Calculated properties

We ran an estimate of Ce³⁺'s light (r²SCAN+U ΔSCF and a learned potential's force constants, scaled to measurement) on LaYI4Br2 (C2, No. 5) and found that its est. Ce(III) 5d-to-4f transition energy in emission is 3.12 eV.